In₂AlGa₃N₆ (No. 157), -3% uniaxial strain along [1-100]
functional: PBEsol
volume: 12.3 Å³/atom

PbAl₂SrO₆ (No. 123), at 4 GPa
functional: PET-OMAD-S (machine-learned potential)
volume: 10.4 Å³/atom

BiI (P63/mmc)
functional: LDA
volume: 44.1 Å³/atom
lab value: BiI (C2/m): volume = 39.78 Å³/atom (diffraction)

Sn₄PbTe₅ (No. 139), +1% biaxial strain in the (100) plane
functional: r2SCAN
volume: 33.4 Å³/atom

MoReO₅ (No. 9), -1% biaxial strain in the (100) plane
functional: PBE
volume: 11.7 Å³/atom

NbZrCN (No. 123), P4/mmm order with 67% unlike pairs
functional: r2SCAN+D3(BJ)-ATM
volume: 11.7 Å³/atom

HfSiC₂ (No. 6)
functional: PET-OMAD-S (machine-learned potential)
volume: 12.1 Å³/atom

NbMoSe₄ (No. 187)
functional: GFN1-xTB (tight binding)
volume: 18.8 Å³/atom

C15 V₂Ta (No. 227), +2% uniaxial strain along [001]
functional: r2SCAN+D3(BJ)+SOC
volume: 14.7 Å³/atom
lab value: unstrained V2Ta (Fd-3m): volume = 15.29 Å³/atom (diffraction)

CrHfSb₂ (No. 164), +2% biaxial strain in the (0001) plane
functional: PET-OMat-S (machine-learned potential)
volume: 23.2 Å³/atom

manganese dichloride (MnCl₂) (No. 12)
functional: r2SCAN+rVV10
volume: 22.5 Å³/atom

SnGaEu (No. 63)
functional: PBE+U
volume: 28.1 Å³/atom
lab value: SnGaEu (P63/mmc): volume = 26.69 Å³/atom (292 K, diffraction)

Ga₂InAlO₆ (No. 164)
functional: PBEsol
volume: 10.7 Å³/atom

2H-tungsten diselenide (No. 194), -1.2% uniaxial strain along [0001]
functional: optB88-vdW
volume: 21.3 Å³/atom
lab value: unstrained WSe2 (P63/mmc): volume = 20.26 Å³/atom (diffraction)

ordered Si₀.₅Ge₀.₂₅Sn₀.₂₅ (No. 8), +1% biaxial strain in the (001) plane
functional: SevenNet-0 (machine-learned potential)
volume: 24.9 Å³/atom

cubic strontium titanium oxide (No. 221), +2.4% biaxial strain in the (110) plane
functional: rigid-ion Morse (force field)
volume: 12.5 Å³/atom
lab value: unstrained SrTiO3 (Pm-3m): volume = 11.85 Å³/atom (diffraction)

ZrAl₂SrO₆ (No. 123)
functional: MACE-MPA-0 (machine-learned potential)
volume: 10.3 Å³/atom

Ir3Ni3GeSi2 (P-6), -0.75% biaxial strain in the (0001) plane
functional: PET-OMat-S (machine-learned potential)
volume: 12.7 Å³/atom

SnSSe (No. 156)
functional: optB86b-vdW
volume: 24.6 Å³/atom

LaLiCs₂F₆ (No. 225)
functional: BLYP
volume: 19.8 Å³/atom

ordered Ge₀.₂₅Si₀.₇₅O₂ (No. 12), at 2 GPa
functional: PET-MAD-S 1.6 (machine-learned potential)
volume: 8.1 Å³/atom

Li₂GeWO₆ (No. 148), +2.4% biaxial strain in the (10-10) plane
functional: PBE
volume: 10.2 Å³/atom

Sn2S3Se (Ima2), -0.5% biaxial strain in the (001) plane
functional: PBE
volume: 25.0 Å³/atom

FePbCO₂ (No. 123)
functional: PBE
volume: 12.1 Å³/atom

Ni₄Dy₃As₄ (No. 47)
functional: PBE
volume: 17.3 Å³/atom

In₆As₅Sb (No. 8)
functional: PBEsol
volume: 29.3 Å³/atom

SnSrHf2O6 (Amm2)
functional: r2SCAN
volume: 14.0 Å³/atom

dinickel germanide (Ni₂Ge) (No. 194), at 6 GPa
functional: r2SCAN
volume: 11.2 Å³/atom

B₃P₂As (No. 119), +1% uniaxial strain along [100]
functional: MACE-MPA-0+D3(BJ) (machine-learned potential)
volume: 12.1 Å³/atom

AlGa₂Sb₃ (No. 44), -1% uniaxial strain along [100]
functional: PET-OMat-S (machine-learned potential)
volume: 29.9 Å³/atom

ZnKAs (No. 194)
functional: LDA
volume: 24.2 Å³/atom
lab value: volume = 26.43 Å³/atom (diffraction)

kesterite silver zinc tin sulfide
functional: vdW-DF-cx
volume: 22.8 Å³/atom